Calculated properties

ThOS (space group P4/nmm, No. 129) by GGA-PBE => calculated band gap 1.13 eV; vs measured: optical gap 2.22 eV (at an unstated temperature, by optical absorption, on a single crystal)